| Crystal | Space group | Case | Method | Remark | Result | measured |
|---|---|---|---|---|---|---|
| InAl3N4 | P-43m, cubic | pressure: 1.5 GPa | PBEsol | - | calculated energy band gap 2.39 eV | - |
| Al2NiRu | P4/mmm, tetragonal | applied [100]–[001] shear of +1.5% | PBE | - | average nearest-neighbor distance 2.546 Å; smallest first-neighbour distance of aluminum 2.545 Å; distance from Al to its farthest first-shell neighbor 3.002 Å | - |
| tungsten sulfoselenide | P-3m1, trigonal | uniaxial strain ∥ [1-100]: +2.4% | PBE+D3(BJ) | - | lattice parameter a 3.269 Å; c lattice constant 24.85 Å; mass density 8.637 g cm⁻³; average nearest-neighbor distance 2.473 Å; smallest first-neighbour distance of sulfur 2.421 Å; distance from S to its farthest first-shell neighbor 2.442 Å | - |
| cubic cesium lead bromide | - | applied [110]–[001] shear of +1.8% | PBEsol | - | average nearest-neighbor distance 3.171 Å; smallest first-neighbour distance of lead 2.933 Å; distance from Pb to its farthest first-shell neighbor 2.933 Å | - |
| Co6NbMo | P4/mmm, tetragonal | - | r2SCAN | - | density of states within about 0.2 eV of the Fermi energy 0.889 states/eV per atom | - |
| CdI2-type hafnium disulfide | - | (0001)-plane biaxial strain: +0.5% | PBE+D3(BJ) | - | E(ε) − E(0) 0.326 meV/atom; average of the two in-plane principal stresses (tension taken as positive) 0.833 GPa | - |
| SnK2Te3 | Cmce, orthorhombic | (010)-plane biaxial strain: -0.75% | PBE | - | V/N 37.4 Å^3/atom | unstrained SnK2Te3 (Cmce): volume = 36.01 Å³/atom (170 K, diffraction) |
| NbHfO4 | Pc, monoclinic | - | MACE-MPA-0 (machine-learned potential) | without LO-TO splitting | highest optical phonon frequency at Γ 632 cm⁻¹ | - |
| Li3Na3P2 | P3m1, trigonal | - | r2SCAN | - | calculated energy band gap 1.66 eV | - |
| AlCu | P-6m2, hexagonal | uniaxial strain ∥ [0001]: -1.5% | EAM (force field) | - | V/N 12.7 Å^3/atom | unstrained AlCu (C2/m): volume = 14.03 Å³/atom (diffraction) |
| WCTe | Cmc21, orthorhombic | - | PBE+D3(BJ) | - | E_f 0.58 eV atom⁻¹ | - |
| NbBiPb2O6 | P4/mmm, tetragonal | lattice parameters set to Ba2BiNbO6 values | PBE | - | average nearest-neighbor distance 2.274 Å; mean Pb-site bond distance (CN = 12) 3.067 Å | - |